How well do first-principles methods describe C9H6N2O5 (P-1)?

Volume: calculated: r²SCAN+rVV10 9.66 Å³/atom | expt.: 10.42 Å³/atom (293 K, diffraction)